PBEsol run on (010) orthorhombic Co1 Ge2 Ni1 surface (#26), 11.9-Å-thick slab (remark: doubtful: it includes the strain energy of another functional's geometry) finished: γ_surf = 2.0 J m-2
PET-OMAD-S (machine-learned potential) run on rhombohedral Al1 As5 Ga2 In2 (#160) finished: average volume per atom = 25 Å3/atom
PBE run on trigonal Nb1 O9 Sr3 Ta2 (#164) (remark: doubtful: it includes the strain energy of another functional's geometry) finished: alloy formation enthalpy from the Pm3̄m parent compounds SrTaO₃ and SrNbO₃ = -12.81 meV per atom
PBEsol run on hexagonal Ag1 Mg14 Sb1 (#187), neutral Sb-on-Mg antisite defect (next to 2 Ag and 10 Mg), 32-atom cell, chemical potentials of the pure elements finished: E_form = -0.4 eV
PBE+D3(BJ) run on ZrTiTe4 (P2/m) finished: average volume per atom = 27 Å3/atom
WC run on Hf4CN2 (I4/mmm) (remark: doubtful: it includes the strain energy of another functional's geometry) finished: ΔH_f = -1.6 eV per atom
PBE run on AuCu3-type YSn₃ (#221) (remark: doubtful) finished: density of states N(E) averaged over approximately E_F ± 0.2 eV = 0.485 states/eV per atom
LDA run on trigonal C1 Hf4 N1 S2 (#164) finished: density of states N(E) averaged over approximately E_F ± 0.4 eV = 0.319 states/eV per atom
r2SCAN run on tetragonal Ge1 O8 Zr3 (#121), Lu incorporated on the Zr sublattice (4-fold site), on 1 of 6 sublattice sites finished: substitution energy E_sub = 2.6 eV
PBEsol run on tetragonal Co1 Hf1 Ni1 Si2 (#119), Ga incorporated on the Si sublattice, on 1 of 10 sublattice sites finished: substitution energy E_sub = 1.1 eV
PBE+D3(BJ) run on Ga2SeS (P3m1) finished: a-axis length = 3.682 angstrom, unit-cell edge length c = 15.59 angstrom, D_calc = 4.547 g/cc, mean nearest-neighbour (NN) spacing = 2.408 angstrom, mean spacing of neighbouring layers = 7.792 angstrom
PBE+D4 run on InGaSe2 (R3m), Zn substituting for Ga, 1 in 7 (remark: doubtful: it includes the strain energy of another functional's geometry) finished: substitution energy E_sub = 0.4 eV
PBE run on orthorhombic Hf1 O8 Ti2 Zr1 (#44), Nb incorporated on the Ti sublattice (site 1 of 2), on 1 of 6 sublattice sites finished: calculated largest energy gap near the Fermi level = 2.385 eV, calculated E_LUMO − E_HOMO = 0.000 eV
PBE run on ScAl3O6 (R3), F substituting for O (site 1 of 2), 1 in 24 finished: calculated largest energy gap near the Fermi level = 5.082 eV, calculated E_LUMO − E_HOMO = 0.000 eV
r2SCAN+rVV10 run on SnGe (F-43m) finished: calculated energy band gap = 0.0 eV
r2SCAN+D3(BJ) run on WMoS3Te (Pm), sheet, 1 layer finished: mean nearest-neighbour (NN) spacing = 2.448 angstrom, thickness between the outermost atoms = 3.485 angstrom, a-axis length = 3.266 angstrom, b = 5.611 angstrom
rSCAN run on MgP2SnS6, Hg substituting for P in a sheet, 1 in 6 (remark: doubtful: it includes the strain energy of another functional's geometry) finished: substitution energy E_sub = 2.6 eV
LDA run on (112̄0) rhombohedral As4 Cd1 Ga4 S1 surface (#160), 8.0-Å-thick slab finished: calculated minimum direct band gap = 1.259 eV
PBE run on ditantalum carbide, slab cut parallel to the (101̄0) plane, ca. 8 Å thick, outermost tantalum exchanged for niobium finished: mean nearest-neighbour (NN) spacing = 2.152 angstrom, thickness between the outermost atoms = 6.750 angstrom, separation between a replacement atom and the closest atom in the rest of the thin film = 2.102 angstrom
vdW-DF run on monoclinic Nb1 Se4 Y1 (#10), two-dimensional (2D) nanosheet, layer count 3 finished: density of states N(E) averaged over approximately E_F ± 0.2 eV = 0.179 states/eV per atom
SevenNet-l3i5 (machine-learned potential) run on tetragonal F1 P1 Pb1 Zn1 (#129) finished: VRH shear modulus G = 13.10 GPa, E_VRH = 36.92 GPa, second-order elastic constant C11 = 112.9 GPa, second-order elastic constant C12 = 44.54 GPa, second-order elastic constant C13 = 50.32 GPa, second-order elastic constant C33 = 93.14 GPa
BLYP run on vacancy-ordered double perovskite Cs2PtBr6 (Fm-3m), (110) surface, 11.3 Å film finished: E_vac − E_CBM = 4.8 eV
PBE+D3(BJ) run on BaAg2As2 (I4/mmm), neutral Ba vacancy, 25-atom cell, from the pure elements (remark: doubtful: it includes the strain energy of another functional's geometry) finished: E_form = 3.8 eV
LAK run on tetragonal As1 Ni1 Rh1 (#129), neutral Rh-on-Ni antisite defect, 24-atom cell, chemical potentials of the pure elements (remark: doubtful: it includes the strain energy of another functional's geometry) finished: E_form = 0.5 eV
LDA run on orthorhombic Ag1 Mn3 N1 (#21) finished: density of states N(E) averaged over approximately E_F ± 0.4 eV = 0.768 states/eV per atom, largest atomic spin magnetic moment = 3.174 Bohr magnetons [experiment: Ag1 Mn3 N1 (Pm-3m): ordered moment = 3.1 μB (for Mn)]
PBEsol run on (112̄0) hexagonal ordered Si₀.₅Sn₀.₅ surface (#194), 7.6-Å-thick slab finished: γ_surf = 0.7 J m-2
PBEsol run on (010) orthorhombic ordered Zr₀.₅Ti₀.₅Si surface (#31), 6.7-Å-thick slab finished: vacuum work function = 2.7 eV
HSEsol run on rhombohedral Al1 Ga2 O6 Sc1 (#146) (remark: doubtful: it includes the strain energy of another functional's geometry) finished: alloy formation enthalpy from the R32 parent compounds GaAlO₃ and GaScO₃ = 3.269 meV per atom
WC run on wurtzite magnesium telluride (#186), As incorporated on the Te sublattice, on 1 of 18 sublattice sites (remark: doubtful) finished: net spin magnetic moment per cell = 0.257 Bohr magnetons, largest atomic spin magnetic moment = 0.109 Bohr magnetons
PBEsol run on cubic ordered Zn₀.₇₅Hg₀.₂₅Te (#215) finished: D_calc = 6.424 g/cc, mean nearest-neighbour (NN) spacing = 2.653 angstrom, a-axis length = 6.167 angstrom, average distance between Hg and its 4 nearest neighbours = 2.783 angstrom, average distance between Zn and its 4 nearest neighbours = 2.635 angstrom
PBEsol run on hexagonal La2O3 (P-3m1) finished: a-axis length = 3.905 angstrom, unit-cell edge length c = 6.036 angstrom [experiment: a = 3.937, c = 6.132 Å (P-3m1 lanthanum oxide, powder XRD)]
PBEsol run on trigonal Cu1 O2 Zn1 (#156), neutral O monovacancy (next to 1 Cu and 3 Zn), 36-atom simulation cell finished: average outward breathing displacement of the defect's nearest neighbours = 0.295 angstrom, maximum host-atom displacement = 0.326 angstrom